DFT results

Compound  Symmetry  Case  Theory  Remark  Calculated smallest direct gap [eV]  lab value
alpha-quartz germanium(IV) oxide  P3$_{1}$21  -  PBEsol+D3  -  3.073  band gap 6.6 eV (hexagonal, quartz type)
low quartz (silicon(IV) oxide)  -  -  HSE03  -  7.427  SiO2 (P42/mnm): optical gap 8.75 eV (single crystal, 290 K, optical absorption threshold)
orthorhombic germanium(II) sulfide  -  -  r²SCAN  -  1.367  smallest direct gap 1.7 eV (single crystal, 20 K, photoreflectance)
SnGe4Si  Imm2  (100) surface, 8.2 Å film, hydrogen-capped  PBE  -  0.762  -
sodium sulfhydrate(110) surface  P2$_{1}$/m  film thickness 8.7 Å  LDA  -  3.233  -
beta-gallium sesquiselenide(010) surface  Cc  film thickness 5.8 Å  GLLB-SC  -  3.066  bulk Ga2Se3 (β, Cc): band gap 1.98 eV (300 K, electrical)
InGaAl2N4  Cm  (010) surface, 8.1 Å film  PBEsol  -  1.443  -
In3P2As  Imm2  -  PBEsol  -  0.218  -
Mo$_{2}$WS$_{3}$Se$_{3}$  Cm  -  HSE06@PBE  -  1.943  -
orthorhombic barium cerium oxide  Pnma  -  HSE06  -  4.154  optical gap 3.1 eV (powder, onset of absorption edge, air-annealed, optical transmission)
WMoSe4  C2/m  sheet, 1 layer  r²SCAN  -  1.648  bulk WMoSe4 (alloy, P63/mmc): smallest direct gap 1.6 eV (80 K, reflectance)
HgCd$_{2}$Mg$_{2}$TeSe$_{4}$(100) surface  C2  film thickness 19.4 Å  HSE06@PBE  doubtful: the cells may differ in a second way, such as a distortion that only some of them made, so their differences needn't come from the stated change  1.777  -
ottemannite Sn2S3  Pnma  (010) surface, 3.8 Å film  HSE06@PBE  -  3.098  -
wurtzite ZnO  P63mc  (10-10) surface, 11.4 Å film  HSE06@PBE  -  2.489  bulk ZnO (adamantine, P63mc): band gap 3.3 eV (300 K)
AlInN$_{2}$(010) surface  Pmc2$_{1}$  film thickness 11.5 Å  PBE  -  1.242  Al0.5In0.5N (alloy, wurtzite, P63mc): optical gap 2.56 eV (film, sputtered on sapphire, degenerate n-type 10^20-10^21 cm-3, Burstein-Moss shifted)
rock-salt RbH  Fm-3m  -  r2SCAN+rVV10  -  3.223  band gap 4.91 eV (powder, optical transmission)
SnSeS  Imma  (110) surface, 10.6 Å film  r²SCAN  -  0.852  -
fluorite cadmium difluoride(111) surface  Fm$\bar{3}$m  film thickness 6.3 Å  HSE06@PBE  -  5.473  bulk CdF2 (Fm-3m): smallest direct gap 8.4 eV
orthorhombic stannous sulfide(110) surface  Pnma  film thickness 7.6 Å  MS2  -  1.101  bulk SnS (alpha-SnS, orthorhombic Pnma): smallest direct gap 1.39 eV (single crystal, 27 K, spectroscopic ellipsometry)
digallium pentatelluride(100) surface  I4/m  film thickness 11.8 Å  HSE06@PBE  -  1.783  Ga2Te5 (I4/m): smallest direct gap 1.36 eV (film, optical absorption corrected for scattering)
HfAgRbTe$_{3}$(010) surface  P2$_{1}$/m  film thickness 4.2 Å  PW91  -  1.451  -
SrFCl  P6$_{3}$/mmc  -  HSE06@PBE  -  7.114  -
plumbous bromide  Cmce  isolated sheet, 2-layer  r²SCAN  -  3.238  bulk PbBr2 (Pnma): optical gap 3.97 eV (8 K, polarized reflectance)
wurtzite boron nitride  -  -  HSE06@PBE  -  9.905  BN (hexagonal (h-BN), P63/mmc): smallest direct gap 6.45 eV (film, doped, 300 K, photocurrent excitation spectroscopy)
β-ruthenium tetraphosphide(010) surface  P$\bar{1}$  film thickness 13.2 Å  rev-vdW-DF2  doubtful: the gap is so narrow that the bands may be crossed or inverted  0.283  bulk RuP4 (h, triclinic, P-1): band gap 0.64 eV (powder, 400 to 550 K, thermal gap, twice the resistivity activation energy, resistivity vs temperature)
wurtzite AlSb  P63mc  (10-10) surface, 11.3 Å film  SCAN  -  1.261  bulk AlSb (F-43m): smallest direct gap 2.15 eV
Ga3AlAs4  R3m  (11-20) surface, 6.0 Å film  PBEsol  -  0.452  Ga0.75Al0.25As (alloy, F-43m): band gap 1.81 eV (film, 300 K, direct, reflectivity)
Al$_{2}$TeSe  R3m  isolated sheet, 3-layer  vdW-DF-cx  -  1.708  -
zinc-blende ZnS  F-43m  (110) surface, 9.5 Å film  HSE06@PBE  -  3.549  bulk ZnS (zinc blende, F-43m): band gap 3.68 eV (direct, bulk)
Tl$_{3}$As$_{5}$O$_{9}$  P31m  -  PBE0@PBE  -  4.754  -
AlInAsSb(110) surface  P222$_{1}$  film thickness 4.4 Å  PBE  -  1.276  -
wurtzite tin monocarbide(11$\bar{2}$0) surface  -  H-passivated thin film, t = 10.7 Å  HSE06@PBE  -  2.771  -